Crystal  Space group  Case  Theory  Remark  Result  observed
Ta3Re7  P3m1, #156  under 6 GPa  DFT-LDA  -  density of states within about 0.2 eV of the Fermi energy 0.918 states/eV per atom  -
InGaAl2Sb4  Cm  +1% uniaxial strain along [001]  RPBE  -  computed electronic band gap 0.50 eV  -
2H Cu3Al martensite  -  -  DFT-LDA  doubtful: it includes the strain energy of another functional's geometry  total-energy difference E − E_Pmmm -57.65 meV atom⁻¹  -
ZnGeN2  P3m1  +1.5% biaxial strain in the (0001) plane  LAK  -  V/N 12.4 Å^3/atom  unstrained ZnGeN2 (Pna21): volume = 11.40 Å³/atom (diffraction)
GeSi11  C2  -  PET-OMAD-S (machine-learned potential)  -  V/N 20.2 Å^3/atom  -
Sr3Cr2WO9  P63/mmc, #194  -  PBE+U  -  V/N 12.9 Å^3/atom  -
Co2PtAl  Pmmm, #47  under biaxial strain of -1.6% in the (100) plane  GGA-PBEsol  -  unit-cell edge length a 2.687 Å; cell parameter along the b axis 3.538 Å; lattice parameter c 5.049 Å; mass density 11.76 g cm⁻³; average nearest-neighbour interatomic distance 2.469 Å; min. Co–1NN distance 2.414 Å  -
Ta2Nb2AsBi3  C2, #5  under biaxial strain of -1% in the (001) plane  DFT-LDA  -  unit-cell edge length a 5.165 Å; cell parameter along the b axis 12.08 Å; lattice parameter c 5.229 Å; mass density 12.72 g cm⁻³; average nearest-neighbour interatomic distance 2.693 Å; min. Bi–1NN distance 2.733 Å  -
CaCdO2  P4/mmm, #123  under biaxial strain of +3.6% in the (001) plane  GGA-PBE  -  V/N 14.5 Å^3/atom  -
PbZnSSe  P3m1, #156  in the PbCdSSe lattice  HSE06@PBE  -  computed electronic band gap 1.59 eV  -
InAuO  P-42m, #111  -  DFT-LDA  -  density of states within about 0.4 eV of the Fermi energy 0.219 states/eV per atom  -
wurtzite MgTe  -  ε = +3% along [1-100], all other strain components zero  GGA-PBEsol  -  mh* (harmonic average over directions) 0.437 m_e; strain energy 4.766 meV atom⁻¹; tension-positive uniaxial stress 1.532 GPa  -
La4BiSb  Cmcm, #63  -  SevenNet-l3i5 (machine-learned potential)  -  formation energy -0.84 eV per atom  -
NaAuBr2  R-3m, #166  in the AgAuBr2 lattice  SCAN  -  computed electronic band gap 1.23 eV  -
CdBi2O6  P42/mnm, #136  -  GGA-PBE  -  mass density 7.907 g cm⁻³; average nearest-neighbour interatomic distance 2.172 Å; unit-cell edge length a 5.060 Å; lattice parameter c 10.28 Å; average of the 6 shortest interatomic distances from the Cd site 2.273 Å  -
Sc2InGaO6  Cm  +2.4% biaxial strain in the (001) plane  mBJ  -  average electron effective mass 0.71 m_e  -
HfSnSe4  P-3m1, #164  under biaxial strain of -0.8% in the (0001) plane  HSE06@PBE  -  computed electronic band gap 0.97 eV  -
Sr2FeNbO6  P4/mmm, #123  under biaxial strain of +1.5% in the (110) plane  MACE-MPA-0 (machine-learned potential)  -  strain energy 4.714 meV atom⁻¹; mean biaxial stress (tension positive) 3.744 GPa  -
Zn6CN2Te  Pmn21, #31  under biaxial strain of +1.2% in the (100) plane  GGA-PBE  -  average electron effective mass 0.13 m_e  -
body-centered cubic Ti  -  under 10 GPa  WC  -  density of states within about 0.2 eV of the Fermi energy 2.037 states/eV per atom; mean carrier speed at the Fermi energy 3.252 10⁵ m/s  -
MnNiF4  Cmmm, #65  in the FeNiF4 lattice  GGA-PBEsol  -  largest local magnetic moment (spin contribution) 4.079 Bohr magnetons  -
PdCu3  Pm-3m, #221  in the PdAu3 lattice  GGA-PBE  without LO-TO splitting  top zone-centre optical mode 71 1/cm  -
AlGa2N3  Cc, #9  -1% axial strain in the [100] direction  PET-OMat-S (machine-learned potential)  -  V/N 11.3 Å^3/atom  -
AgAu3  Pm-3m  on the lattice of CuAu3  EAM (force field)  -  polycrystalline longitudinal elastic wave velocity vl 3.917 km s⁻¹; polycrystalline transverse sound velocity 1.649 km s⁻¹; Debye temperature from elastic constants 221.7 K  -